Calculated properties

Task: estimate the r2SCAN+SOC result for GeSiC (I41md, no. 109).
Answer: density of states within about 0.2 eV of the Fermi level 0.095 states/eV per atom

Task: estimate the SevenNet-0 (machine-learned potential) result for GaVF3 (Pm-3m, no. 221) ((001)-plane biaxial strain: -1%).
Answer: volume 14.8 Å³ per atom

Task: estimate the DFT (r2SCAN) result for ordered Y2Se0.5Te2.5 (C2/m, no. 12) ((010)-plane biaxial strain: +2.4%).
Answer: lattice constant a 19.28 Å, lattice constant b 4.259 Å, lattice constant c 8.888 Å, density 5.031 g/cm³, mean distance to the nearest neighbour 3.018 Å and shortest distance from Se to its first shell of neighbours 3.071 Å

Task: estimate the r2SCAN-L result for FeAg2CuO4 (P2/m).
Answer: net moment 0.24 μB per atom

Q: What does DFT (LDA) give for ScNa2H5 (P4/mmm, no. 123)?
A: The mean electron mass is 0.85 electron masses.

Task: estimate the DFT (PBEsol) result for Li4Y3Ge4 (Immm, no. 71).
Answer: density of states within about 0.4 eV of the Fermi level 0.249 states/eV per atom

Task: estimate the MS-B86bl result for ordered Cr4In0.5Ga0.5 (P4/m, no. 83) (shear strain of +3% between the [110] and [001] directions).
Answer: net moment 0.00 μB per atom

Q: What does SevenNet-l3i5 (machine-learned potential) give for ordered Cd0.875Mg0.125S0.875Se0.125 (R3m, no. 160)?
A: The volume is 26.3 Å³ per atom.

Q: What does HSE06+D3 give for N (P63/mmc)?
A: The calculated smallest direct gap is 9.334 eV and the energy relative to the R-3c structure is 5.54 meV/atom.
Measurements on N2 (Pa-3) find an optical gap of 8.5 eV (film, 6 K, VUV absorption).

Q: What does B1WC give for SnFeBiSrO6 (R3, no. 146) (cell parameters taken from SrBiFeTiO6)?
A: The largest spin moment on one atom is 4.137 μB.

Task: estimate the hybrid DFT (HSE06) result for Cu4MnSi2S7 (C2).
Answer: volume 18.4 Å³ per atom

Task: estimate the r2SCAN+D3(BJ) result for Ti3S4Se2 (P3m1, no. 156).
Answer: density 3.839 g/cm³, mean distance to the nearest neighbour 2.479 Å, lattice constant a 3.378 Å, lattice constant c 18.81 Å and mean distance from the Ti site to its 6 nearest neighbours 2.480 Å

Task: estimate the r2SCANh result for NbAlSr2O6 (P4/mmm, no. 123) (ordered, space group P4/mmm, 33% unlike pairs) (remark: doubtful: it includes the strain energy of another functional's geometry).
Answer: energy relative to the Fm-3m order 63.12 meV/atom

Task: estimate the MACE-MPA-0+D3(BJ) (machine-learned potential) result for B-Ta2O5 ((001)-plane biaxial strain: +1.5%).
Answer: volume 12.3 Å³ per atom
Experiment gives unstrained Ta2O5 (Pmmm) a volume of 12.73 Å³/atom (diffraction).

Q: What does optB88-vdW give for NaHSe (P4mm, no. 99)?
A: The energy of formation is -0.62 eV per atom.
In the lab, NaHSe (II, R-3m) shows a formation enthalpy of -27.8 kcal/mol, or -0.402 eV/atom.

Q: What does BEEF-vdW give for Au4InSb3 (Cmmm) (+1.5% biaxial strain in the (010) plane)?
A: The volume is 25.2 Å³ per atom.

Q: What does hybrid DFT (HSE06) give for Tl2LaAcTe3Se (C2/m, no. 12)?
A: The lattice constant a is 16.20 Å, the lattice constant b is 9.344 Å, the lattice constant c is 9.754 Å, the density is 6.711 g/cm³, the mean distance to the nearest neighbour is 3.230 Å and the β of the conventional cell is 124.0 °.

Task: estimate the hybrid DFT (HSE06) result for Ni7Fe3 (C2/m, no. 12) (+4.5% biaxial strain parallel to (001), zero out-of-plane strain).
Answer: net moment 1.57 μB per atom
Measurements on unstrained Fe0.3Ni0.7 (alloy, Fm-3m) find a saturation moment per atom of 1.26 μB (magnetisation).

Q: What does rVV10 give for C6H8Br2N2Ni (P2/c, no. 13)?
A: The lowest optical phonon at the zone centre (negative if imaginary) is 18.03 cm⁻¹.

Task: estimate the DFT (LDA) result for PdZr3 (Pm-3n, no. 223) (remark: doubtful: it includes the strain energy of another functional's geometry).
Answer: energy of formation -0.32 eV per atom

Q: What does DFT (r2SCAN) give for ordered SrTa0.5Nb0.5NO2 (P4cc, no. 103)?
A: The mean electron mass is 0.58 electron masses.

Task: estimate the r2SCAN+D3(BJ) result for ordered NbSnS3.5Se0.5 (P3m1, no. 156).
Answer: volume 21.3 Å³ per atom

Task: estimate the r2SCAN+rVV10 result for Co2Cu2Al3 (I4mm).
Answer: density of states within about 0.2 eV of the Fermi level 0.424 states/eV per atom, spin polarisation near the Fermi level -17.91 % and largest spin moment on one atom 0.882 μB

Q: What does PET-OMat-S+D3(BJ) (machine-learned potential) give for C17H10FN3O2 (P-1, no. 2) (remark: doubtful: the cell isn't fully relaxed; without LO-TO splitting)?
A: The top optical phonon is 3238 cm⁻¹.